PET-OMat-S (machine-learned potential) gives orthorhombic CsAuTe (space group Pmma, No. 51) (remark: doubtful: it relaxed to a cell whose proportions differ from the given one's by over 8%) an energy of formation of -0.7 eV/atom. rev-vdW-DF2 gives a sheet of TaS2 an energy of formation of -1.1 eV/atom. r2SCAN meta-GGA predicts that Hf2GeSiS2 (space group P-4m2) (remark: doubtful: it includes the strain energy of another functional's geometry) has an energy of formation of -1.2 eV/atom. PET-OMat-S (machine-learned potential) predicts that Ga2AlInN2As2 (space group P3m1) (3 + 3 superlattice) has an energy of formation of 0.0 eV/atom. DFT (PBE) gives MgCu2-type YNi2 (remark: doubtful: it includes the strain energy of another functional's geometry) an energy of formation of -0.4 eV/atom. PET-OMAD-S (machine-learned potential) predicts that trigonal ordered Ta0.5Nb0.5SiC2 (space group P3m1, No. 156) (2:2 superlattice) has an energy of formation of 0.1 eV/atom. PET-MAD-S 1.6 (machine-learned potential) gives orthorhombic TiNbSi2 (space group Immm, No. 71) an energy of formation of -0.4 eV/atom. SevenNet-0 (machine-learned potential) predicts that MnP-type rhodium monogermanide has an energy of formation of -0.6 eV/atom. In experiments on it, the formation enthalpy is -110 kJ/mol (by direct synthesis calorimetry). PET-OMAD-S+D3(BJ) (machine-learned potential) gives Cs2Ca2Br3Cl3 (space group P-6m2) (1 + 1 superlattice) an energy of formation of -2.3 eV/atom. DFT-LDA predicts that rhombohedral B2PSb (space group R3m, No. 160) has an energy of formation of 0.1 eV/atom. rev-vdW-DF2 predicts that a two-dimensional (2D) nanosheet of TiSe2 (titanium(IV) selenide) has an energy of formation of -1.1 eV/atom. LAK gives trigonal InAl2As2Bi (space group P3m1, No. 156) (remark: doubtful: it includes the strain energy of another functional's geometry) an energy of formation of -0.2 eV/atom. DFT (PBE) gives monoclinic ordered GaAl0.5In0.5O3 (space group Cm, No. 8) (1:1 superlattice) (remark: doubtful: it includes the strain energy of another functional's geometry) an energy of formation of -2.0 eV/atom. DFT (PBEsol) predicts that hexagonal LiB (lithium monoboride) (space group P63/mmc, No. 194) has an energy of formation of -0.1 eV/atom. MACE-MPA-0 (machine-learned potential) gives orthorhombic PdAuBi8 (space group C222, No. 21) an energy of formation of -0.1 eV/atom. DFT (PBEsol) predicts that tetragonal CoNiAg2Cu4 (space group P4/mmm, No. 123) (1:1 superlattice) (remark: not the ground state) has an energy of formation of 0.2 eV/atom. SevenNet-l3i5 (machine-learned potential) predicts that tetragonal ordered MnCuCdAl0.5In0.5 (space group P4mm, No. 99) (2:2 superlattice) has an energy of formation of 0.1 eV/atom. r2SCAN meta-GGA predicts that tetragonal LaNi2Ge2 (space group I4/mmm, No. 139) (remark: doubtful: it includes the strain energy of another functional's geometry) has an energy of formation of -0.7 eV/atom. DFT (PBEsol) gives vacancy-ordered double perovskite cesium tin(IV) bromide an energy of formation of -1.4 eV/atom. PBE+D3(BJ) gives orthorhombic Mg3AsP (space group Cmme, No. 67) (1:1 superlattice) (remark: doubtful: it includes the strain energy of another functional's geometry) an energy of formation of -0.5 eV/atom. DFT (PBEsol) predicts that triclinic ordered Ge0.5Sn0.25Si0.25O2 (space group P1, No. 1) (1:1 superlattice) has an energy of formation of -1.9 eV/atom. PW91 gives hexagonal NiFe (space group P-6m2, No. 187) an energy of formation of 0.0 eV/atom. BLYP predicts that tetragonal ordered Sr0.5Ca0.5CoO2 (space group P4/mmm, No. 123) (1:1 superlattice) has an energy of formation of -2.1 eV/atom. r2SCAN meta-GGA gives tetragonal ordered ZrGe0.5Si0.5O4 (space group I-4, No. 82) (remark: doubtful) an energy of formation of -3.1 eV/atom. DFT (PBE) predicts that hexagonal HfNbC2 (space group P-6m2, No. 187) has an energy of formation of -0.6 eV/atom. rev-vdW-DF2 predicts that hexagonal TaMoSe4 (space group P-6m2, No. 187) has an energy of formation of -0.8 eV/atom. optB88-vdW predicts that Ca2SrMgSi2 (space group Pmc21) (1 + 1 superlattice) (remark: doubtful: it includes the strain energy of another functional's geometry) has an energy of formation of -0.4 eV/atom. DFT (PBEsol) predicts that tetragonal Ca2AsH (space group P4/mmm, No. 123) has an energy of formation of -0.9 eV/atom. DFT-LDA gives Fe2SbTe (space group P-6m2) (remark: doubtful: it includes the strain energy of another functional's geometry) an energy of formation of 0.0 eV/atom. MACE-MPA-0 (machine-learned potential) predicts that tetragonal Ti4CN (space group I-4m2, No. 119) has an energy of formation of -1.0 eV/atom. DFT (PBEsol) predicts that trigonal In2AlSb3 (space group P3m1, No. 156) (remark: doubtful: it includes the strain energy of another functional's geometry) has an energy of formation of -0.1 eV/atom. PET-MAD-S 1.6 (machine-learned potential) gives trigonal ordered ZnTe0.5Se0.5 (space group P3m1, No. 156) an energy of formation of -0.7 eV/atom.